r²SCAN gives anti-CdI2-type Ti2O (uniaxial strain ε = -3% along [1-100]) a lattice constant a of 2.897 Å, a lattice constant c of 4.856 Å, a density of 5.159 g/cm³, a mean distance to the nearest neighbour of 2.117 Å, a shortest distance from O to its first shell of neighbours of 2.117 Å and a longest distance from O to its first shell of neighbours of 2.153 Å. Measurements on unstrained Ti2O (anti-CdI2 type, P-3m1) find a = 2.96 Å (298 K). Measurements on unstrained Ti2O (hexagonal, P-3m1) find a density of 5 g/cm³ (X-ray density). GGA-PBEsol predicts that YCo5 (P6/mmm) (+0.5% uniaxial strain along [11-20]) has a lattice constant a of 4.836 Å, a lattice constant c of 3.892 Å, a density of 8.052 g/cm³, a mean distance to the nearest neighbour of 2.460 Å, a shortest distance from Co to its first shell of neighbours of 2.390 Å and a longest distance from Co to its first shell of neighbours of 2.431 Å. Experimentally, unstrained YCo5 (P6/mmm) has a = 4.914, c = 3.982 Å (diffraction) and a density of 7.69 g/cm³ (approximate). r²SCAN predicts that the titanium tantalum indium carbide Ti3TaIn2C2 (P3m1) has a lattice constant a of 3.125 Å, a lattice constant c of 14.27 Å, a density of 7.958 g/cm³ and a mean distance to the nearest neighbour of 2.351 Å. r²SCAN predicts that Cu3SbSe4 (I-42m) has a lattice constant a of 5.666 Å, a lattice constant c of 11.29 Å, a density of 5.757 g/cm³ and a mean distance to the nearest neighbour of 2.426 Å. When it is measured, a = 5.645 Å (famatinite) and the density is 6 g/cm³ (298 K, pycnometric). GGA-PBEsol gives intermetallic Ti3TaRu3Co (P4mm) a lattice constant a of 3.045 Å, a lattice constant c of 12.18 Å, a density of 10.10 g/cm³ and a mean distance to the nearest neighbour of 2.622 Å. GGA-PBEsol predicts that intermetallic Pd3Co (P63/mmc) (+0.75% isotropic strain within the (0001) plane) has a lattice constant a of 5.423 Å, a lattice constant c of 4.352 Å, a density of 11.33 g/cm³, a mean distance to the nearest neighbour of 2.660 Å, a shortest distance from Pd to its first shell of neighbours of 2.659 Å and a longest distance from Pd to its first shell of neighbours of 2.764 Å. r2SCAN+D3(BJ) gives C2H4O2SSe (Pc) a lattice constant a of 5.552 Å, a lattice constant b of 5.371 Å, a lattice constant c of 8.690 Å, a density of 2.479 g/cm³, a mean distance to the nearest neighbour of 1.283 Å and a β of the conventional cell of 117.8 °. In experiments on C2H4O2SSe (Pc), a = 5.62, b = 5.429 Å (single crystal, 173 K, single-crystal X-ray diffraction, on the paper's own axes). r²SCAN predicts that the hafnium zirconium indium carbide Hf3ZrIn2C2 (P3m1) has a lattice constant a of 3.322 Å, a lattice constant c of 14.85 Å, a density of 10.30 g/cm³ and a mean distance to the nearest neighbour of 2.486 Å. GGA-PBEsol gives intermetallic TiCoAg (I4mm) (at a pressure of 7.5 GPa) a lattice constant a of 3.008 Å, a lattice constant c of 8.937 Å, a density of 8.815 g/cm³, a mean distance to the nearest neighbour of 2.489 Å and a mean distance from the Ag site to its 10 nearest neighbours of 2.730 Å. HSE06+D3 gives GeH3Cl (Cmc21) (+2% isotropic strain within the (001) plane) a lattice constant a of 7.377 Å, a lattice constant b of 5.708 Å, a lattice constant c of 8.293 Å, a density of 2.114 g/cm³, a mean distance to the nearest neighbour of 1.652 Å and a shortest distance from H to its first shell of neighbours of 1.515 Å. r²SCAN gives Ba6Se4S (C2/m) (+1% isotropic strain within the (100) plane) a lattice constant a of 8.048 Å, a lattice constant b of 14.11 Å, a lattice constant c of 8.179 Å, a density of 4.460 g/cm³, a mean distance to the nearest neighbour of 3.272 Å and a shortest distance from S to its first shell of neighbours of 3.225 Å. r²SCAN predicts that the hafnium rhodium phosphide HfRhP (Pnma) (-1.5% isotropic strain within the (001) plane) has a lattice constant a of 6.355 Å, a lattice constant b of 3.711 Å, a lattice constant c of 7.465 Å, a density of 11.78 g/cm³, a mean distance to the nearest neighbour of 2.487 Å and a shortest distance from Rh to its first shell of neighbours of 2.411 Å.